Computed values

[r2SCANh] betaII-lithium orthovanadate, uniaxial strain ∥ [010]: +1.6%: theoretical smallest direct gap = 5.232 eV [measured: unstrained Li3VO4 (Pmn21): optical gap 3.87 eV (single crystal, UV-visible transmission edge)]
[GW (G0W0@PBE)] Ni2 Sc2 Sn1 Te1 in R3m, at 9 GPa: theoretical smallest direct gap = 1.214 eV